Computed values

DFT (PBE) run on Ge5Pb (I-4m2, no. 119) finished: calculated band gap = 0.00 eV
DFT (PBE) run on CaO6SrTiZr (Pmm2, no. 25) finished: calculated band gap = 2.77 eV
revPBE run on AlGa3O6 (Cm, no. 8), -1.5% biaxial strain parallel to (010), zero out-of-plane strain finished: calculated band gap = 2.92 eV; vs experimental value: Al0.5Ga1.5O3 (alloy, monoclinic beta, C2/m): band gap 5.15 eV (film, XPS energy loss onset)
HSE06 hybrid DFT run on InN2Y (P4/nmm, no. 129) finished: calculated band gap = 1.66 eV
r2SCAN meta-GGA run on GeSi5W3 (Fmm2, no. 42) finished: calculated band gap = 0.00 eV
r2SCAN+rVV10 run on P2Ru (Pnnm, no. 58), cell parameters taken from RuAs2 finished: calculated band gap = 0.63 eV; vs experimental value: unstrained P2Ru (Pnnm): optical gap 0.8 eV (300 K, direct)
B3LYP run on CdTiO3 (R3c) finished: calculated band gap = 4.51 eV; vs experimental value: CdTiO3 (phase not stated): band gap 2.8 eV
DFT (PBEsol) run on AgCrO2 (P2/m, no. 10) finished: calculated band gap = 0.72 eV; vs experimental value: AgCrO2 (R-3m): band gap 1.68 eV
revPBE+U run on CuGaO2 (R3m) finished: calculated band gap = 0.00 eV; vs experimental value: CuGaO2 (phase not stated): optical gap 3.6 eV (direct absorption edge, at F and L points)
PBE+D3 run on As4GaIn3 (P-43m, no. 215), under uniaxial strain of +1.6% in the [111] direction finished: calculated band gap = 0.00 eV; vs experimental value: unstrained In0.75Ga0.25As (alloy, F-43m): band gap 0.57 eV (12 K, band-to-band photoluminescence peak)
PBE0 run on Mo3Se8W (Pmm2, no. 25), (010) biaxial strain, ε = +0.75% finished: calculated band gap = 1.93 eV
DFT-LDA run on HgCdSeTe (Pmm2), -3% biaxial strain in the (010) plane finished: calculated band gap = 0.00 eV
DFT (PBEsol) run on O12Ru2Sr6Zn (C2/m, no. 12), (001) biaxial strain, ε = +2.4% finished: calculated band gap = 0.00 eV
HSE06 hybrid DFT run on Pb2Sc2Se5 (P-3m1, no. 164) finished: calculated band gap = 0.70 eV
DFT (PBEsol) run on Al4AsP3 (P-43m, no. 215), (111) biaxial strain, ε = +1.5% finished: calculated band gap = 1.07 eV
HSE06@PBE run on CdPbO2 (P21/m), on the lattice of CdSnO2 finished: calculated band gap = 1.80 eV
HSE06@PBE run on GaInO2 (R3m, no. 160) finished: calculated band gap = 0.57 eV
HSE06 hybrid DFT run on AsCd2Cl (P3m1, no. 156), P = 1.5 GPa finished: calculated band gap = 0.00 eV
PBE+D3 run on zinc-blende GaSb (F-43m), +1.6% uniaxial strain along [001] finished: calculated band gap = 0.00 eV; vs experimental value: unstrained GaSb (zinc blende, F-43m): band gap 0.81 eV (0 K, temperature-dependent photoluminescence)
HSE06 hybrid DFT run on 2H-AlN, (0001) biaxial strain, ε = +2% finished: calculated band gap = 4.95 eV; vs experimental value: unstrained AlN (adamantine, P63mc): band gap 6.2 eV (300 K)
HSE06@PBE run on S3SeW2 (Cm, no. 8), under uniaxial strain of -0.5% in the [010] direction finished: calculated band gap = 1.35 eV
r2SCAN meta-GGA run on SeTeW, two-dimensional (2D) nanosheet finished: calculated band gap = 1.37 eV
DFT (PBE) run on Ag2O2Pd (Immm, no. 71), P = 4 GPa finished: calculated band gap = 0.00 eV
DFT-LDA run on AlLaO3 (I4/mcm, no. 140) finished: calculated band gap = 3.46 eV; vs experimental value: AlLaO3 (R-3c): band gap 5.6 eV (single crystal, optical measurement)